perovskite potassium magnesium trifluoride | PBE+D3 (remark: of the electrons alone, at long wavelengths) | refractive index: 1.44 | birefringence: 0.000 [experiment: refractive index 1.404 (powder, at 589 nm, grain immersion)]
tetragonal CsPb2Br5 in I4/mcm | HSE06+D3 | isotropic shear modulus: 11.5 GPa | isotropic Young's modulus: 28.7 GPa | isotropic Poisson's ratio: 0.245 | elastic constant C11: 39.7 GPa | elastic constant C12: 22.2 GPa | elastic constant C13: 10.3 GPa
scheelite-type strontium molybdate | r2SCAN+D4 | lattice constant a: 5.394 Å | lattice constant c: 11.933 Å [experiment: a = 5.38, c = 11.97 Å (scheelite type)]
nantokite (cuprous chloride) | rVV10 | volume: 20.0 Å³ per atom [experiment: volume 19.90 Å³/atom (diffraction)]